With PET-OMat-S (machine-learned potential), we obtain for Fe2Co4InSi (space group R-3m) a lowest zone-centre optic mode frequency (negative when imaginary) of 128.3 cm^-1.

Calculations on HfMo4CN4 (space group Imm2) with DFT (PBEsol) yield a D_calc of 10.02 g/cm^3, a nearest-neighbor distance averaged over all atoms of 2.134 Å, a unit-cell edge length a of 3.021 Å, a unit-cell edge length b of 4.228 Å, a lattice parameter c of 16.36 Å and a ⟨d⟩ from the Mo site to its 6 NNs of 2.216 Å.

With rVV10, we obtain for diamond cubic Si (space group Fd-3m) an isotropic shear modulus μ (Hill approximation) of 62.67 GPa, a Young's modulus (Voigt–Reuss–Hill average) of 151.6 GPa, an elastic stiffness constant C11 of 150.9 GPa, an elastic stiffness constant C12 of 55.03 GPa and an elastic stiffness constant C44 of 75.00 GPa. Experimentally, it has a shear modulus of 65 GPa (single crystal, approximate), a Young's modulus of 165 GPa, a C11 of 165.7 GPa (diamond cubic, single crystal, 300 K, picosecond acoustics phonon imaging), a C12 of 63.93 GPa (diamond, 293 K) and a C44 of 79.6 GPa (single crystal, 298 K, adiabatic).

With PET-OMat-S (machine-learned potential), we obtain for Co4Ge7Si (space group C2) (uniaxial [100] strain of +0.75%) a strain energy of 0.420 meV per atom and a stress along the uniaxial loading direction (positive for tension) of 1.239 GPa.

Calculations on HfZr2O6 (space group C2) with r2SCAN meta-GGA (remark: doubtful) yield a hole conductivity effective mass (directional harmonic mean) of 2.192 m_0.

With PET-OMat-S (machine-learned potential), we obtain for TiSiO4 (space group F-43m) (at p = 1.5 GPa) a mean atomic volume of 20.7 Å³/atom.

Calculations on Ti3HfCN3 (space group R3m) with AM05 yield a density of states within about 0.2 eV of the Fermi energy of 0.359 states/eV per atom.

Calculations on SnReS2Se2 (space group P3m1) (+1.5% biaxial strain in the (0001) plane) with PBE+D3(BJ) yield a density of states within about 0.2 eV of the Fermi energy of 0.403 states/eV per atom, a strain energy of 5.277 meV per atom and a mean biaxial stress (tension positive) of 2.907 GPa.

Calculations on RuCo4Si10 (space group C2/m) (at p = 2 GPa) with DFT (PBE) yield a unit-cell edge length a of 12.17 Å, a unit-cell edge length b of 3.798 Å, a lattice parameter c of 9.171 Å, a D_calc of 5.242 g/cm^3, a nearest-neighbor distance averaged over all atoms of 2.297 Å and a distance from silicon to the closest atom in its first coordination shell of 2.265 Å.

Calculations on Ga2AlN3 (space group P3m1) (-1.2% biaxial strain in the (10-10) plane) with DFT (PBE) yield a calculated bandgap energy of 2.26 eV. In the lab, Ga2AlN3 (alloy, P63mc) shows a band gap of 4.09 eV (film, photoluminescence peak).

With DFT (PBEsol), we obtain for KY3S3TeSe (space group P-6) a mean atomic volume of 39.2 Å³/atom.

With GFN1-xTB (tight binding), we obtain for Al2PAs (space group Pm) (uniaxial [010] strain of +0.8%) a mean atomic volume of 21.5 Å³/atom.

Calculations on TaNb5N6 (space group Cm) ((001) biaxial strain, ε = +3%) with DFT (PBE) yield a distance from Ta to its farthest first-shell neighbor of 2.266 Å and a lattice strain perpendicular to the (001) planes of -1.822 %.

Calculations on TiSn2S4Se2 (space group P-3m1) (+0.8% biaxial strain in the (0001) plane) with PET-MAD-S 1.6+D3(BJ) (machine-learned potential) yield a strain energy of 1.375 meV per atom and a mean biaxial stress (tension positive) of 1.192 GPa.

With DFT (PBEsol), we obtain for VMoN2 (space group P4/mmm) a mean atomic volume of 9.3 Å³/atom.

With PET-MAD-S 1.6 (machine-learned potential), we obtain for PtSn2 (space group Fm-3m) (constrained to the PtGa2 lattice) a bulk modulus K of 355 GPa.

Calculations on an ultrathin sheet of WSSe with r2SCAN meta-GGA yield a calculated lowest direct bandgap of 1.966 eV.

Calculations on Sb2Se3 (space group Pnma) with r2SCAN+D3(BJ) yield an electron effective mass m* of 0.18 m_0. Measurements on it find an electron mass of 2.2 m_e.

Calculations on NbWGe2Si2 (space group Cm) with DFT (PBEsol) yield a mean atomic volume of 14.6 Å³/atom.

With EAM (force field), we obtain for Fe2Co3Pd3 (space group P4mm) a lowest zone-centre optic mode frequency (negative when imaginary) of 116.4 cm^-1.

With DFT (PBE), we obtain for an ultrathin sheet of NbO2 a formation energy from the elements of -2.28 eV atom⁻¹.

Calculations on HfZrTi2NbN5 (space group Imm2) with vdW-DF-cx yield a density of states within about 0.2 eV of the Fermi energy of 0.409 states/eV per atom.

With r2SCAN meta-GGA, we obtain for CsCdMnF6 (space group Imma) a magnetic moment per atom of 0.00 Bohr magnetons per atom.

Calculations on NaNbS2 (space group P63/mmc) with DFT (PBE) yield a unit-cell edge length a of 3.423 Å, a lattice parameter c of 14.17 Å, a D_calc of 4.160 g/cm^3, a nearest-neighbor distance averaged over all atoms of 2.585 Å, a distance from sodium to the closest atom in its first coordination shell of 2.806 Å and a distance from Na to its farthest first-shell neighbor of 2.806 Å. Experiment gives it a = 3.366, c = 14.52 Å (diffraction).

With PET-OMat-S (machine-learned potential), we obtain for Nb2CN (space group P4/mmm) a mean atomic volume of 11.3 Å³/atom.

With DFT (PBEsol), we obtain for ZrHfO4 (space group P2/c) a D_calc of 6.571 g/cm^3, a nearest-neighbor distance averaged over all atoms of 2.057 Å, a unit-cell edge length a of 5.648 Å, a unit-cell edge length b of 5.648 Å, a lattice parameter c of 5.993 Å and a β angle of the conventional unit cell of 118.1 degrees.

Calculations on KLiTe (space group P4/nmm) with rev-vdW-DF2 yield a calculated bandgap energy of 2.24 eV.

Calculations on PtAgCu2 (space group P2/m) with DFT (PBE) (remark: doubtful: it includes the strain energy of another functional's geometry) yield a formation energy from the elements of 0.01 eV atom⁻¹.

With r2SCAN meta-GGA, we obtain for Ag3Zn3Sn2 (space group Pm) a density of states within about 0.2 eV of the Fermi energy of 0.282 states/eV per atom.

With DFT-LDA, we obtain for ZrPtGe (space group F-43m) a lowest zone-centre optic mode frequency (negative when imaginary) of 184.0 cm^-1.

With DFT (PBE), we obtain for RuNiGe2 (space group P21) a distance from ruthenium to the closest atom in its first coordination shell of 2.461 Å and a distance from Ru to its farthest first-shell neighbor of 3.041 Å.

With GW (G0W0 from PBE), we obtain for 2H-AlP ((0001) biaxial strain, ε = +2%) a calculated lowest direct bandgap of 2.821 eV. As measured, unstrained AlP (zincblende, F-43m) has a smallest direct gap of 3.62 eV (298 K).